Computed values

Compound & Space group & System & Functional & Mean atomic volume [A^3/atom] & measured \\
\hline
MnFeO3 & C2, #5 & - & r2SCAN+U & 10 & - \\
CsLa2I5 & Cmcm & - & HSE06+D3 & 41 & - \\
Ca2PdBe3 & R-3m, #166 & - & DFT (r2SCAN) & 16 & - \\
RbCd2SnP3 & P42/mmc, #131 & - & DFT (r2SCAN) & 28 & - \\
K2NiH4 & I4/mmm, #139 & - & DFT (r2SCAN) & 17 & - \\
Ca2Y3Si3 & P63/mcm & - & DFT (r2SCAN) & 26 & - \\
FePdOCl3 & Cm & - & r2SCAN+U+rVV10 & 20 & - \\
NaSrP & P-62m & - & LAK & 25 & - \\
BaCuScSe3 & P21/m, #11 & - & HSEsol & 24 & - \\
Ra3CoO4 & C2/c & - & r2SCAN+U & 20 & - \\
SClF & P21, #4 & - & r2SCAN+D4 & 21 & - \\
KHCO3 & P1, #1 & - & PBE0 & 14 & - \\
K2FeAlO4 & Pc & - & DFT-PBE & 16 & - \\
Ba2TaO3N & I4mm, #107 & - & r2SCAN+rVV10 & 16 & - \\
PBr5 & P63/mmc, #194 & - & optB86b-vdW & 31 & PBr5 (Pbcm): volume 32.83 Å³/atom (diffraction) \\
Cr2O3(AsO4) & P1 & - & r2SCAN+U & 13 & - \\
Lu2CO & R-3m, #166 & - & DFT (r2SCAN) & 14 & - \\
Y4Cu3O4Se4 & P-42m, #111 & - & DFT-PBE & 18 & - \\
MnAl & P4/mmm & no spin & DFT (r2SCAN) & 12 & - \\
Cd2CrSbO6 & P21/c, #14 & - & DFT-PBE & 12 & - \\
Li2MgS2 & Pna21, #33 & - & DFT (r2SCAN) & 18 & - \\
PbTeBr6 & R-3 & - & DFT (r2SCAN) & 35 & - \\
Fe8P & R-3 & - & DFT-PBE & 11 & - \\
LiY5Sn3 & P63/mcm & - & DFT-PBE & 27 & - \\